DFT results

According to r2SCAN+U+rVV10, titanium dibromide (space group P-3m1) has a calculated least direct gap of 2.27 eV.
At the r2SCANh level, alpha-strontium metasilicate shows a calculated least direct gap of 6.27 eV.
In the lab, Na2In2GeS6 (Cc) shows a band gap of 3.17 eV (powder, 298 K, UV-vis diffuse reflectance). According to CAM-B3LYP, Na2In2GeS6 (space group Cc) (on the r2SCAN+rVV10 structure) has a calculated least direct gap of 6.10 eV.
As measured, Cs2Cd3Te4 (Ibam) has a band gap of 2.45 eV (single crystal, direct, undoped). At the PBE+D3 level, Cs2Cd3Te4 (space group Ibam) shows a calculated least direct gap of 1.67 eV.
Experimentally, GaAs (F-43m) has a band gap of 1.4 eV (300 K). At the MS2 level, zinc-blende gallium arsenide shows a calculated least direct gap of 0.93 eV.
According to HSEsol, thenardite-type silver sulphate has a calculated least direct gap of 3.22 eV.
In experiments on Er2CdS4 (Fd-3m), the optical gap is 1.8 eV (spinel, approximate, optical absorption). At the r2SCAN+rVV10 level, Er2CdS4 (space group Fd-3m) (remark: 4f levels left out) shows a calculated least direct gap of 1.54 eV.
As measured, MgSiO3 (enstatite, Pbca) has a band gap of 8.8 eV (300 K, normal-incidence specular reflectance). According to vdW-DF2, akimotoite (MgSiO3) (space group R-3) has a calculated least direct gap of 5.68 eV.
At the r2SCANh level, cubic cesium lead chloride (space group Pm-3m) shows a calculated least direct gap of 2.94 eV.
In the lab, CrCl3 (C2/m) shows an optical gap of 3.1 eV (monoclinic layered, optical transmission). At the r2SCAN0 level, chromium(III) chloride (space group C2/m) shows a calculated least direct gap of 5.29 eV.
At the HSE06+D3 level, lawsonite (CaAl2Si2O7(OH)2·H2O) (space group Cmcm) shows a calculated least direct gap of 7.36 eV.
Experimentally, SbSI (Pnma) has a smallest direct gap of 1.88 eV (paraelectric, along c, 298 K, E parallel to c, absorption edge). At the rev-vdW-DF2 level, paraelectric antimony sulfoiodide (space group Pnma) shows a calculated least direct gap of 1.58 eV.